{"compound": "ordered InP0.6As0.4 (010)", "space_group": "Cm", "system": "t_film = 4.3 Å", "method": "PBE", "mean distance to the closest neighbouring atom [Å]": 2.541, "film thickness measured between the outermost atomic centers [Å]": 2.975, "minimum distance between any two atoms [Å]": 2.512}
{"compound": "TaRu2Al", "space_group": "P4/mmm", "system": "(110) surface, 8.7 Å film", "method": "LDA", "remark": "doubtful: it includes the strain energy of another functional's geometry", "surface energy γ [J/m^2]": 2.78}
{"compound": "α-germanium(II) sulfide", "system": "two-dimensional crystal, 4-layer", "experiment": "GeS (Pnma): electron affinity 4.11 eV (photoemission ionisation energy minus band gap)", "method": "rev-vdW-DF2", "E_vac − E_CBM [eV]": 3.80}
{"compound": "ordered InGa0.5Al0.5O3", "space_group": "Cm", "method": "PBEsol", "m_e* [m0]": 0.25}
{"compound": "MnFe3", "space_group": "Cmmm", "method": "PBEsol", "unit cell dimension a [Å]": 2.777, "b [Å]": 3.944, "cell parameter along the c axis [Å]": 7.960, "ρ_calc [g cm⁻³]": 8.473, "mean distance to the closest neighbouring atom [Å]": 2.412, "minimum distance between any two atoms [Å]": 2.412}
{"compound": "LaCuGa3", "space_group": "I4mm", "system": "silver incorporated on the copper sublattice, 1 out of 5", "method": "r²SCAN+rVV10", "electronic DOS in a window of about ±0.4 eV centered on the Fermi energy [states/eV per atom]": 0.292}
{"compound": "MoB4 (molybdenum tetraboride)", "space_group": "Immm", "system": "zinc incorporated on the boron sublattice, 1 out of 20", "method": "r²SCAN", "electronic DOS in a window of about ±0.4 eV centered on the Fermi energy [states/eV per atom]": 0.142}
{"compound": "Th8Cd3Cu", "space_group": "P422", "method": "r²SCAN", "volume per atom [Å^3/atom]": 28.7}
{"compound": "CrB-type strontium monosilicide", "experiment": "formation enthalpy -103.4 kJ/mol (powder, 298 K, Knudsen effusion mass spectrometry and weight loss)", "method": "SevenNet-l3i5 (machine-learned potential)", "E_f [eV per atom]": -0.47}
{"compound": "InS (indium(II) sulfide)", "space_group": "P63/mmc", "system": "two-dimensional crystal, 3-layer", "method": "PBE+D3(BJ)", "E_vac − E_VBM [eV]": 5.99}
{"compound": "O3-sodium cobalt oxide (11-20)", "space_group": "R-3m", "system": "t_film = 5.8 Å", "method": "PBEsol", "mean distance to the closest neighbouring atom [Å]": 1.965, "film thickness measured between the outermost atomic centers [Å]": 4.983, "minimum distance between any two atoms [Å]": 1.823}
{"compound": "ordered W0.5Mo0.5Se0.5Te1.5", "space_group": "Pm", "method": "rev-vdW-DF2", "m_e* [m0]": 0.52}